Simulation summary

MACE-MPA-0 (machine-learned potential) predicts that TaCo2Ni [R-3m] has a shear modulus (Hill average) of 117.3 GPa, a Young's modulus (Hill average) of 304.6 GPa, an elastic constant C11 of 429.2 GPa, an elastic constant C12 of 181.7 GPa, an elastic constant C13 of 158.7 GPa and an elastic constant C33 of 415.8 GPa.
PET-MAD-S 1.6 (machine-learned potential) predicts that orthorhombic Ti12SnPb3 [Imm2, orthorhombic] has a shear modulus (Hill average) of 27.57 GPa, a Young's modulus (Hill average) of 75.61 GPa, a highest zone-centre vibration of the computed cell of 263.0 cm⁻¹, an energy of mixing from Ti3Sn and Ti3Pb in the Cmcm structure of 4.143 meV/atom, a Poisson's ratio (Hill average) of 0.371 and a longitudinal speed of sound in a polycrystal of 4.274 km/s.
MACE-MPA-0 (machine-learned potential) predicts that tetragonal Ta2RuPdSn2 [I-42d, tetragonal] has a shear modulus (Hill average) of 49.79 GPa, a Young's modulus (Hill average) of 136.6 GPa, an elastic constant C11 of 242.4 GPa, an elastic constant C12 of 146.5 GPa, an elastic constant C13 of 145.7 GPa and an elastic constant C33 of 242.6 GPa.
DFT-r2SCAN gives orthorhombic ordered Zr2CuAuAl0.5Ga1.5 [Cmm2, orthorhombic] a shear modulus (Hill average) of 59.42 GPa, a Young's modulus (Hill average) of 153.6 GPa, an energy of mixing from Zr4Au4AlGa3 and Zr4Cu4AlGa3 in the P-43m structure of 13.14 meV/atom, a Poisson's ratio (Hill average) of 0.293, a longitudinal speed of sound in a polycrystal of 5.004 km/s and a transverse speed of sound in a polycrystal of 2.709 km/s.
MACE-MPA-0+D3(BJ) (machine-learned potential) gives cubic Sr2TiSnO6 [Fm-3m, cubic] a shear modulus (Hill average) of 98.09 GPa, a Young's modulus (Hill average) of 245.0 GPa, a Poisson's ratio (Hill average) of 0.249, a longitudinal speed of sound in a polycrystal of 7.169 km/s, a transverse speed of sound in a polycrystal of 4.146 km/s and an elastic Debye temperature of 586.7 K.
PET-OMat-S (machine-learned potential) gives tetragonal Nb5W3 [P4/mmm, tetragonal] a shear modulus (Hill average) of 41.81 GPa, a Young's modulus (Hill average) of 117.5 GPa, an elastic constant C11 of 302.4 GPa, an elastic constant C12 of 163.9 GPa, an elastic constant C13 of 160.1 GPa and an elastic constant C33 of 293.4 GPa.
DFT-HSE06 predicts that tetragonal Ba2Ca2P2O [I4/mmm, tetragonal] has a shear modulus (Hill average) of 36.01 GPa, a Young's modulus (Hill average) of 88.46 GPa, an elastic constant C11 of 116.0 GPa, an elastic constant C12 of 32.99 GPa, an elastic constant C13 of 25.28 GPa and an elastic constant C33 of 93.01 GPa.
MACE-MPA-0 (machine-learned potential) gives Ni5Ge [Cmmm] a shear modulus (Hill average) of 74.09 GPa, a Young's modulus (Hill average) of 196.8 GPa, a Poisson's ratio (Hill average) of 0.328, a longitudinal speed of sound in a polycrystal of 5.667 km/s, a transverse speed of sound in a polycrystal of 2.865 km/s and an elastic Debye temperature of 427.1 K.
EAM (force field) gives FePd2Cu [I4/mmm] a shear modulus (Hill average) of 46.11 GPa, a Young's modulus (Hill average) of 126.4 GPa, an elastic constant C11 of 204.2 GPa, an elastic constant C12 of 141.2 GPa, an elastic constant C13 of 149.8 GPa and an elastic constant C33 of 176.9 GPa.
PET-OMat-S (machine-learned potential) gives Sc4IrCu2In [R-3m] a shear modulus (Hill average) of 38.68 GPa, a Young's modulus (Hill average) of 102.1 GPa, an elastic constant C11 of 151.9 GPa, an elastic constant C12 of 77.87 GPa, an elastic constant C13 of 53.58 GPa and an elastic constant C33 of 176.5 GPa.
SevenNet-0 (machine-learned potential) predicts that cubic Ta6SnPb [F4132, cubic] has a shear modulus (Hill average) of 42.41 GPa, a Young's modulus (Hill average) of 118.2 GPa, an elastic constant C11 of 246.8 GPa, an elastic constant C12 of 153.3 GPa, an elastic constant C44 of 39.72 GPa and a highest zone-centre vibration of the computed cell of 149.2 cm⁻¹.
PET-OMat-S (machine-learned potential) predicts that tetragonal Hf2Ti3CN4 [I4mm, tetragonal] has a shear modulus (Hill average) of 155.7 GPa, a Young's modulus (Hill average) of 385.6 GPa, an elastic constant C11 of 469.1 GPa, an elastic constant C12 of 184.5 GPa, an elastic constant C13 of 114.8 GPa and an elastic constant C33 of 449.7 GPa.
vdW-DF2 gives HgSe [Cmc21] a shear modulus (Hill average) of 9.19 GPa, a Young's modulus (Hill average) of 25.20 GPa, a Poisson's ratio (Hill average) of 0.372, a longitudinal speed of sound in a polycrystal of 2.576 km/s, a transverse speed of sound in a polycrystal of 1.164 km/s and an elastic Debye temperature of 120.3 K. Measurements on HgSe (F-43m) find a shear modulus of 14.8 GPa (isotropic average of measured elastic constants) and a Poisson's ratio of 0.361 (isotropic average of measured elastic constants). Measurements on HgSe (zincblende, F-43m) find a Debye temperature of 151 K (from elastic constants, low-temperature limit).
MACE-MPA-0 (machine-learned potential) gives Ti2NbVPt12 [I4/mmm] a shear modulus (Hill average) of 107.6 GPa, a Young's modulus (Hill average) of 282.4 GPa, a highest zone-centre vibration of the computed cell of 239.9 cm⁻¹, an energy of mixing from TiVPt6 and TiNbPt6 in the P4/mmm structure of -4.466 meV/atom, a Poisson's ratio (Hill average) of 0.312 and a longitudinal speed of sound in a polycrystal of 4.768 km/s.
EAM (force field) predicts that Co4Pd5PtNi2 [P1] has a shear modulus (Hill average) of 59.65 GPa, a Young's modulus (Hill average) of 161.8 GPa, a highest zone-centre vibration of the computed cell of 261.1 cm⁻¹, an energy of mixing from Co2Pd3Ni and Co2Pt3Ni in the Cm structure of 17.83 meV/atom, a Poisson's ratio (Hill average) of 0.356 and a longitudinal speed of sound in a polycrystal of 4.832 km/s.
PET-OMat-S (machine-learned potential) predicts that monoclinic Pd2NiTe4 [C2/m, monoclinic] has a shear modulus (Hill average) of 26.56 GPa, a Young's modulus (Hill average) of 71.36 GPa, a Poisson's ratio (Hill average) of 0.343, a longitudinal speed of sound in a polycrystal of 3.677 km/s, a transverse speed of sound in a polycrystal of 1.796 km/s and an elastic Debye temperature of 212.7 K.